DFT results

r2SCAN+U run on CoCu15Lu16O48 (P-1, No. 2) finished: formation energy per atom = -2.27 eV atom⁻¹
r2SCAN+rVV10 run on vacancy-ordered layered perovskite Bi2Cs3Br9 finished: bulk modulus K = 16 GPa; vs measured: bulk modulus 12 GPa (powder, synchrotron XRD in diamond anvil cell)
hybrid DFT (HSE06) run on TeSe (P1, No. 1) finished: calculated energy band gap = 1.02 eV; vs measured: Se0.5Te0.5 (alloy, P3121): optical gap 0.75 eV (approximate, nominal composition, optical absorption)
r2SCAN+rVV10 run on Zn4TeSe3 (R3m, No. 160), neutral zinc vacancy finished: change in total cell magnetization due to one vacancy = 0.00 μB
HSE06, as a correction to r2SCAN run on MgNa2SiO4 (010) (Pc, No. 7) (remark: about 0.4 eV less on a face of like energy) finished: IP (HSE06) = 6.59 eV, electron affinity (EA) from the HSE06 hybrid functional = 0.95 eV
DFT (r2SCAN) run on Ni6La12Ge (Im-3, No. 204) finished: bulk modulus K = 39 GPa
r2SCAN+rVV10 run on Al6W (Cmcm, No. 63) finished: net spin moment = 0.00 μ_B/atom
DFT (r2SCAN) run on PdCaBa4Si8B4O28 (Fmm2, No. 42) finished: formation energy per atom = -2.98 eV atom⁻¹
DFT (r2SCAN) run on AlNi3GdB (11-23) (P6/mmm, No. 191) finished: surface formation energy = 1.85 J/m^2
r2SCAN+rVV10 run on half-Heusler LiMgSb (F-43m), (110) surface finished: electron affinity χ from a semilocal functional = 3.14 eV, ionization potential (semilocal DFT) = 4.61 eV
optB86b-vdW run on In2CrTe4 (P-3m1) finished: formation energy per atom = -0.19 eV atom⁻¹
DFT (r2SCAN) run on SrAl3 (P63/mmc), interstitial N finished: N-induced change in net cell magnetic moment (one atom added) = 0.00 μB